Computed values

α-TeO2 [P41212, tetragonal], +3% biaxial strain in the (100) plane by HSE06@PBE → calculated bandgap energy 4.04 eV; vs measured: unstrained TeO2 (α, P41212): optical gap = 3.75 eV
Cs3Sr [Pm-3m, cubic], on the lattice of Rb3Sr by r2SCAN meta-GGA → calculated bandgap energy 0.00 eV
Na2H3CO4F [P21/m, monoclinic], +1% biaxial strain in the (010) plane by r2SCAN meta-GGA → calculated bandgap energy 5.87 eV
BaSnO3 [Imma], -0.8% uniaxial strain along [001] by rSCAN → calculated bandgap energy 1.63 eV; vs measured: unstrained BaSnO3 (perovskite, Pm-3m): band gap = 3.1 eV
PdPtGeSi [Pm, monoclinic] by r2SCAN+rVV10 → calculated bandgap energy 0.00 eV
TiSiO4 [Cmmm, orthorhombic] by DFT-LDA → calculated bandgap energy 0.98 eV
β-AgI [P63mc, hexagonal] by PBE+SOC → calculated bandgap energy 1.37 eV; vs measured: band gap = 2.8 eV (wurtzite, 300 K)
Rh2InGe3 [Fmm2, orthorhombic] by WC → calculated bandgap energy 0.00 eV
Si2N2O [Cmc21, orthorhombic], -3% biaxial strain in the (010) plane by DFT (PBEsol) → calculated bandgap energy 5.44 eV
MoVTe4 [P-6m2, hexagonal] by DFT (PBE) → calculated bandgap energy 0.00 eV
In3AlP3As [P3m1], on the lattice of Ga3AlP3As by HSE06 hybrid DFT → calculated bandgap energy 1.33 eV
K4NaCl5 [C2/m], -2% biaxial strain in the (001) plane by HSE06@PBE → calculated bandgap energy 6.34 eV
CdZnSi2S6 [R3], +1.12% shear strain between [11-20] and [1-100] by HSE06@PBE → calculated bandgap energy 2.37 eV
rhombohedral KAsF6 [R-3, rhombohedral] by PBE0 → calculated bandgap energy 7.98 eV
rutile SnO2 [P42/mnm, tetragonal], +1% biaxial strain in the (001) plane by PBE+D3 → calculated bandgap energy 0.32 eV; vs measured: SnO2 (P42/mnm): band gap = 3.6 eV (n-type)
layered alpha-LiAlO2 by GLLB-SC → calculated bandgap energy 10.18 eV
ZrTi2SnS8 [C2/m], +3% uniaxial strain along [100] by r2SCAN+rVV10 → calculated bandgap energy 0.22 eV
4H-GaSe by rev-vdW-DF2 → calculated bandgap energy 0.67 eV; vs measured: GaSe (P63mc): band gap = 3.0 eV (film, 2 layers, 77 K, scanning tunnelling spectroscopy)
NbWTa2Se8 [P3m1, trigonal], at 6 GPa by DFT (PBE) → calculated bandgap energy 0.00 eV
C15b Laves phase MgCu4Sn, +2% uniaxial strain along [110] by DFT-LDA → calculated bandgap energy 0.00 eV
SO2 [P43212, tetragonal] by HSE06@PBE → calculated bandgap energy 4.22 eV
B4N2AsP [P1, triclinic], +2% uniaxial strain along [001], other dimensions held by r2SCAN+rVV10 → calculated bandgap energy 0.00 eV
α-Li2O, at 16 GPa by DFT (PBEsol) → calculated bandgap energy 5.03 eV; vs measured: Li2O (Fm-3m) at ambient pressure: band gap = 8.0 eV
Pb2HfTiO6 [I4/m, tetragonal], -0.75% biaxial strain in the (001) plane by PW91 → calculated bandgap energy 2.22 eV
NiTi2 [Fm-3m, cubic] by PW91 → calculated bandgap energy 0.00 eV
Ga2AlN3 [P3m1] by LAK → calculated bandgap energy 3.01 eV; vs measured: Ga2AlN3 (alloy, P63mc): band gap = 4.09 eV (film, photoluminescence peak)
MoS2 [P21/m, monoclinic] by HSEsol → calculated bandgap energy 0.00 eV
InF3 [Pm-3m, cubic] by DFT-LDA → calculated bandgap energy 3.97 eV; vs measured: InF3 (R-3c): band gap = 8.2 eV
Hf [P6/mmm, hexagonal] by DFT-LDA → calculated bandgap energy 0.00 eV; vs measured: Hf (P63/mmc): band gap = 0 eV (a metal, no gap)
NaLiTaNbO6 [R3, rhombohedral], +1.2% biaxial strain in the (0001) plane by HSE06@PBE → calculated bandgap energy 5.04 eV
In4PAs2Sb [Cm] by LAK → calculated bandgap energy 0.34 eV
CuI [P3m1, trigonal] by PBE+D3(BJ) → calculated bandgap energy 1.58 eV; vs measured: CuI (F-43m): band gap = 2.95 eV (298 K)